{"formula": "Ta12FeOsRu2 intermetallic", "sg": "Cm", "xc": "MACE-MPA-0 (machine-learned potential)", "isotropic shear modulus μ (Hill approximation) [GPa]": 78.92, "VRH-averaged elastic modulus E [GPa]": 214.4, "maximum zone-centre phonon frequency ω_max of the modelled cell [cm⁻¹]": 188.1, "enthalpy of mixing ΔH_mix from the C2/m end members Ta6FeRu and Ta6OsRu [meV per atom]": -1.121, "VRH Poisson's ratio": 0.358, "longitudinal wave speed cL in a polycrystal [km/s]": 4.705}
{"formula": "titanium tungsten carbide (Ti2W2C3)", "sg": "C2/m", "case": "(001) slab, film thickness 10.3 Å", "xc": "HSE06 hybrid DFT", "remark": "doubtful: it includes the strain energy of another functional's geometry", "specific surface energy [J m-2]": 2.88}
{"formula": "MgPd2Ga intermetallic", "sg": "P6_3/mmc", "case": "Ge on the Ga site (Ge_Ga), 1/8 substitution", "xc": "optPBE-vdW", "electronic density of states near the Fermi level (within about 0.4 eV) [states/eV per atom]": 0.395}
{"formula": "ScPd5Si", "sg": "P4/mmm", "case": "In substituting for Si, 1 in 4", "xc": "BEEF-vdW", "electronic density of states near the Fermi level (within about 0.4 eV) [states/eV per atom]": 0.260}
{"formula": "Cd5ZnS3Se3", "sg": "P3m1", "case": "neutral vacancy on the Cd sublattice (V_Cd) (site 1 of 5), 36-atom host supercell", "xc": "r2SCAN meta-GGA", "mean radial shift ⟨Δr⟩ of the defect's first neighbours (negative if inward) [Å]": -0.108, "maximum change in position of a host atom [Å]": 0.284}
{"formula": "Ba2Ca3Ag2 intermetallic", "sg": "C2/m", "xc": "HSE06 hybrid DFT", "remark": "doubtful: it includes the strain energy of another functional's geometry", "ΔEf [eV/atom]": -0.15}
{"formula": "Cd3Hg2S3Se2", "sg": "C2", "case": "(100) slab, film thickness 14.1 Å", "xc": "HSE06 hybrid DFT", "computed Eg^dir [eV]": 1.807}
{"formula": "HfCoAl2 intermetallic", "case": "thin film exposing the (001) face, film thickness ~13 Å, plane indexed on the ordered lattice", "xc": "HISS", "WF [eV]": 3.94}
{"formula": "scandium indium manganese selenide (ScInMnSe3)", "sg": "Cmcm", "case": "Pb on the In site (Pb_In), 1/6 substitution", "xc": "PBEsol+DMFT", "remark": "not the ground state", "max. long-lived d moment (PM state) [μB]": 4.088, "largest instantaneous d-electron local moment [μB]": 4.169}
{"formula": "Ti4CoCu3 intermetallic", "sg": "I4mm", "case": "neutral Ti on the Cu site (Ti_Cu) (next to 4 Co, 4 Cu and 6 Ti), relative to the pure elements, supercell of 32 atoms", "xc": "r2SCAN+rVV10", "E_form [eV]": 0.84}
{"formula": "Li2TiTeO6", "sg": "R3", "xc": "M06-SX", "computed largest Eg near the Fermi energy [eV]": 4.692, "computed ε(lowest unoccupied) − ε(highest occupied) [eV]": 4.692, "experiment": "Li2TiTeO6 (Pnn2): band gap 3.67 eV"}
{"formula": "ScMnAsO", "sg": "P4/nmm", "case": "neutral O vacancy, 32-atom cell", "xc": "r2SCAN meta-GGA", "remark": "doubtful", "total magnetic moment per cell [μB]": 28.84}
{"formula": "iridium lead germanide (Ir4Pb3Ge)", "sg": "Pmm2", "xc": "DFT (PBEsol)", "electronic density of states near the Fermi level (within about 0.4 eV) [states/eV per atom]": 0.419}
{"formula": "cadmium iodide (CdI2)", "sg": "R-3m", "xc": "r2SCAN+D3(BJ)-ATM", "electron effective mass [m₀]": 0.60}
{"formula": "SmCu2Sn2 intermetallic", "sg": "P4/nmm", "case": "(100) slab, film thickness 4.4 Å", "xc": "r2SCAN meta-GGA", "WF [eV]": 4.20}
{"formula": "La2Ni3Ga2 intermetallic", "sg": "P2_1/m", "case": "neutral Ni on the Ga site (Ni_Ga), 28-atom host supercell", "xc": "HSE06 hybrid DFT", "electronic density of states near the Fermi level (within about 0.4 eV) [states/eV per atom]": 0.506}
{"formula": "Fe3PtNi2 intermetallic", "sg": "Pmma", "case": "(100) slab, film thickness 7.3 Å", "xc": "DFT (PBEsol)", "WF [eV]": 4.87}
{"formula": "MoOBr4", "sg": "I4", "case": "Cl on the O site (Cl_O), 1/5 substitution", "xc": "rVV10", "substitution energy [eV]": 2.12}
{"formula": "AlIn2Ga3As2Sb4", "sg": "C222", "xc": "HSE06 hybrid DFT", "ΔEf [eV/atom]": 0.03}
{"formula": "CaFeNiSi2", "sg": "I-4m2", "case": "neutral Si-on-Fe antisite, 45-atom cell, from the pure elements", "xc": "r2SCAN meta-GGA", "E_form [eV]": 0.26}
{"formula": "LaLiIn5 intermetallic", "sg": "P4/mmm", "xc": "HSE12s", "computed energy gap [eV]": 0.00}
{"formula": "ruthenium bismuth oxide (Ru2BiO6)", "sg": "P-31m", "xc": "DFT (PBEsol)", "electronic density of states near the Fermi level (within about 0.2 eV) [states/eV per atom]": 0.794, "isotropic shear modulus μ (Hill approximation) [GPa]": 55.14, "VRH-averaged elastic modulus E [GPa]": 146.1, "c11 [GPa]": 249.5, "c12 [GPa]": 137.2, "c13 [GPa]": 110.2}
{"formula": "La2Ir4GeAs3", "sg": "P-4m2", "case": "Sn on the Ge site (Sn_Ge), 1/4 substitution", "xc": "r2SCAN+SOC", "substitution energy [eV]": 0.94}
{"formula": "CuSO4", "sg": "P-42c", "case": "(101) slab, film thickness 3.9 Å", "xc": "HSE06 hybrid DFT", "computed energy gap [eV]": 3.12}
{"formula": "PtNb2S4Se2", "sg": "C2/m", "case": "sheet, 1 layer", "xc": "rVV10", "ΔEf [eV/atom]": -0.77}
{"formula": "barium arsenide (Ba2As)", "sg": "Fm-3m", "case": "(110) slab, film thickness 10.9 Å", "xc": "r2SCAN+SOC", "electronic density of states near the Fermi level (within about 0.2 eV) [states/eV per atom]": 0.691}
{"formula": "HfZr2Ga2", "sg": "P4/mbm", "xc": "SevenNet-l3i5 (machine-learned potential)", "remark": "without LO-TO splitting", "highest-frequency Γ mode without LO–TO splitting [cm⁻¹]": 257}
{"formula": "manganese rhodium telluride (MnRhTe)", "case": "thin film exposing the (110) face, ≈11-Å-thick layer with the outermost Mn substituted by Ni, indices in the ordered crystal's lattice basis", "xc": "DFT (PBEsol)", "magnetic moment per atom [μB per atom]": 0.77}
{"formula": "Ti5In6 intermetallic", "sg": "C2/m", "case": "Ta on the Ti site (Ta_Ti) (site 2 of 3), 1/15 substitution", "xc": "DFT (PBEsol)", "electronic density of states near the Fermi level (within about 0.4 eV) [states/eV per atom]": 0.849}
{"formula": "rubidium potassium bromide (RbK2Br3)", "sg": "P-3m1", "xc": "r2SCAN meta-GGA", "hole effective mass mh* harmonically averaged over directions [m₀]": 1.457}
{"formula": "BiInSb6Te12", "sg": "P1", "case": "neutral vacancy on the Sb sublattice (V_Sb) (site 1 of 6), relative to the pure elements, supercell of 40 atoms", "xc": "HSE06+D3(BJ)", "remark": "doubtful: it includes the strain energy of another functional's geometry", "E_form [eV]": 2.52}
{"formula": "Sr3SiO", "sg": "Pnma", "case": "(001) surface, 7.0 Å film", "xc": "r2SCAN meta-GGA", "E_vac − E_CBM [eV]": 1.67}